* pyrite-type rhodium ditelluride: r²SCAN calculated band gap 0.00 eV; vs observed: band gap = 0 eV (a metal, no gap)
* Ba₂Mn₂Bi₂O in P6₃/mmc: r²SCAN+rVV10 calculated band gap 0.88 eV